NiCu (P-6m2) (on the lattice of PdCu) was studied in SCAN, where its net spin moment equals 0.36 μB/atom. VRu₂Si (Fm-3m, #225) (at 10 GPa) was studied in r2SCAN-L (remark: not the ground state), where its net spin moment equals 0.25 μB/atom. Within LAK, TiZrCrRu (P4mm, #99) is found to have a net spin moment of 0.44 μB/atom. Within r²SCAN, pyrochlore Lu2V2O7 (Fd-3m) (-2.4% uniaxial strain along [110]) is found to have a net spin moment of 0.18 μB/atom. Experimentally, Lu2V2O7 (Fd-3m) has a net moment of 0.176 μB/atom (at 5 K, by magnetisation measurements, on a polycrystal). Ru₂Cu (P-6m2, #187) was studied in PBEsol+SOC, where its net spin moment equals 0.08 μB/atom. Within TPSSh, CuCd₂As₂O₈ (P-1, #2) is found to have a net spin moment of 0.08 μB/atom. Within EV93, MnGa₂O₄ (I-4, #82) is found to have a net spin moment of 0.71 μB/atom. MgYCo₄ (F-43m, #216) was studied in WC, where its net spin moment equals 0.75 μB/atom. Within MS1, Ni₃Co₂Cu (P-3m1, #164) is found to have a net spin moment of 0.94 μB/atom. Within PBEsol, CuNiCo4 (F-43m) (on the lattice of TiNiCo4) is found to have a net spin moment of 1.26 μB/atom. Mg₂NiO₃ (Immm, #71) (ε = -1.5% along [100], all other strain components zero) was studied in PBEsol+U, where its net spin moment equals 0.00 μB/atom. MnB₄ (Pnnm, #58) was studied in WC, where its net spin moment equals 0.11 μB/atom.